Calculated properties

formula  space group  case  functional  theoretical E_gap [eV]  experimental value
Mo3Ru3Ga2  R3m  +3% biaxial strain in the (0001) plane, other dimensions held  DFT-HSE06  0.00  -
Co  Fm-3m  uniaxial strain ε = -2% along [001]  HISS  0.00  unstrained Co (A1, Fm-3m): band gap 0 eV (metallic, no gap)
RbTlF2  Amm2  -  DFT (LDA)  2.74  -
CdK4Sn2Zn  Cm  -  DFT-HSE06  0.45  -
Al4CeIrSi2  P4/mmm  -  mBEEF  0.00  band gap 0 eV (a metal, no gap)
SnIBr2  C2/m  -2% biaxial strain in the (001) plane  rev-vdW-DF2  1.60  -
BaGa2GeO6  R3  R3-ordered, unlike-pair fraction 33%  DFT-HSE06  2.50  -
Cu2InAlS2Se2  P1  -  SCAN0  2.65  -
ZrS3  P21/m  -  DD-RSH-CAM  2.17  optical gap 2.17 eV (monoclinic, single crystal, optical transmission)
Ru2Sc3Zn4  C2/m  -  DFT-HSE06  0.00  -
AgCd2GaSe4  Cm  +1% (010) biaxial strain  DFT-HSE06  0.62  unstrained AgCd2GaSe4 (Pmn21): band gap 1.7 eV (293 K, optical absorption edge)
CoNi2Ge4  R-3m  on the lattice of PdNi2Ge4  GAM  0.00  -
MoSe6Te2W3  Pmm2  -  HSEsol  1.21  -
AlNbO4  P2/c  -  DFT-PBEsol  3.22  -
Hf4TiNbN6  P3m1  +5.4% shear strain between [0001] and [1-100]  DFT-PBEsol  0.00  -
Al3As5Ga4P2  Imm2  at 1 GPa  OFR2  1.46  -